Simulation summary

formula; space group; system; theory; remark; result; measured
GaAl₃P₂As₂; Amm2; 2 GPa; LDA; -; theoretical band gap 1.09 eV; -
Cu₃O (copper oxide); P6₃22; keeping the Cu₃N lattice; SG4; -; theoretical band gap 0.00 eV; -
Sr₆SnO₈ (strontium tin oxide); Fm3̄m; -; r²SCAN; -; hole effective mass (harmonic mean over directions) 1.327 m₀; -
LaAlGe; P-6m2; -; r²SCAN; -; formation enthalpy -0.79 eV atom⁻¹; -
triclinic CaGe₂O₅; -; +1% equibiaxial strain in (100); HSE06; -; "cell length a 5.435 Å; unit-cell parameter b 5.575 Å; lattice parameter c 6.974 Å; crystal density 4.752 g/cc; mean distance to the closest neighbouring atom 1.841 Å; shortest Ge–neighbor distance in the first coordination shell 1.751 Å"; "CaGe2O5 (P-1): c = 6.862 Å (powder X-ray diffraction, on the paper's own axes); unstrained CaGe2O5 (phase not stated): density = 4.86 g/cm³"
YTl₂BiS₄ (yttrium thallium bismuth sulfide); P2/m; -; PBEsol; doubtful; "mean high-frequency relative permittivity 10.83; isotropically averaged refractive index n(λ → ∞) 3.291"; -
HfAu5Al4; P4/mmm; on the lattice of HfIr5Al4; r²SCAN; -; N(E) within ~0.2 eV of E_F 0.343 states/eV per atom; -
Hf-W-In compound Hf₂WIn; P4/mmm; -; PET-OMat-S (machine-learned potential); -; "elastic stiffness coefficient c44 78.10 GPa; Poisson's ratio (Voigt–Reuss–Hill average) 0.300; longitudinal wave speed c_L in a polycrystal 3.814 km/s; v_t (polycrystal) 2.039 km/s; Debye temperature from elastic constants 248.6 K"; -
KIO3; P63; -; vdW-DF3-opt2; -; V/N 21.3 Å³ per atom; KIO3 (P1): volume = 17.76 Å³/atom (diffraction)
Ca₂Sn₂SbP; P4mm; -; r²SCAN; -; (ρλ)_c 135.0 10⁻¹⁶ Ω m²; -
MgHg₄Se₅ (magnesium mercury selenide); I4̄m2; -; PET-MAD-S 1.6 (machine-learned potential); -; V/N 29.1 Å³ per atom; -
Mg-La-Pt compound MgLaPt; P4/nmm; -; rVV10; -; V/N 24.4 Å³ per atom; -
Y₂AuCuGe₂ (yttrium gold copper germanide); P3m1; -; HSE06; -; theoretical band gap 0.00 eV; -
Sc5InGaN7; R3m; -; PET-OMat-S+D3(BJ) (machine-learned potential); -; formation enthalpy -1.51 eV atom⁻¹; -
Cd₂Zn₂STe₃; P3m1; -; PET-OMAD-S (machine-learned potential); without LO-TO splitting; ω_max(Γ) 277 cm^-1; -
TiHf2NbC2; Pm; -; TM; -; N(E) within ~0.2 eV of E_F 0.632 states/eV per atom; -
BaZrIr; P4/nmm; -; r²SCAN; -; formation enthalpy -0.56 eV atom⁻¹; -
RbKAgAs; P21/m; -; HSE06; -; V/N 32.1 Å³ per atom; -
RbK2NaBr4; P2/m; -1.5% biaxial strain in the (001) plane; r²SCAN; -; "cell length a 7.885 Å; unit-cell parameter b 4.559 Å; lattice parameter c 8.152 Å; crystal density 3.030 g/cc; mean distance to the closest neighbouring atom 3.199 Å; shortest Br–neighbor distance in the first coordination shell 3.128 Å"; -
Co₂ZrGe₂ (cobalt zirconium germanide); I4/mmm; -; r²SCAN; without LO-TO splitting; ω_max(Γ) 332 cm^-1; -
Rb₂InBr₅ (rubidium indium bromide); P4/mmm; -; r²SCAN; -; frequency of the highest optical mode at Γ in the computed cell 196.1 cm^-1; -
Nb₃TiCN₃; P4mm; -; PBEsol; -; theoretical band gap 0.00 eV; -
Ba₂MgCaSe₄ (barium magnesium calcium selenide); P2/m; -; SevenNet-l3i5 (machine-learned potential); without LO-TO splitting; ω_max(Γ) 195 cm^-1; -
Cd3ZnSTe3; R3m; +1.5% biaxial strain in the (11-20) plane; HSE06; -; min. optical phonon freq. at Γ (imag. as negative) 27.48 cm^-1; -
W-Pt compound W₂Pt; I4/mcm; keeping the W₂Co lattice; MACE-MPA-0 (machine-learned potential); without LO-TO splitting; ω_max(Γ) 374 cm^-1; -
Pb₄S₂SeTe; R3m; -; PBEsol; -; "cell length a 4.303 Å; lattice parameter c 42.13 Å; crystal density 8.109 g/cc; mean distance to the closest neighbouring atom 3.014 Å"; -
CsK₃H₄ (cesium potassium hydride); I4/mmm; -; LDA; without LO-TO splitting; ω_max(Γ) 772 cm^-1; -
RuAgGaAl; F-43m; -; PBEsol; -; "elastic stiffness coefficient c44 82.18 GPa; direction-averaged ω_p 6.368 eV; ⟨ρλ⟩ (orientational average) 8.942 10⁻¹⁶ Ω m²; Poisson's ratio (Voigt–Reuss–Hill average) 0.404"; -
CdHg2ZnTe4; P-4m2; -2% biaxial strain in the (110) plane; B1WC; -; theoretical band gap 0.66 eV; -
NiNb₂O₆ (nickel niobium oxide); C2/m; -; CHGNet 0.3.0 (machine-learned potential); -; bulk elastic modulus 90 GPa; -
BaSr₂CaTe₄ (barium strontium calcium telluride); P2/m; -; r²SCAN; -; theoretical band gap 2.04 eV; -
HfZrRu₂Sb₂ (hafnium zirconium ruthenium antimonide); P4̄m2; -; PBEsol; -; bulk elastic modulus 153 GPa; -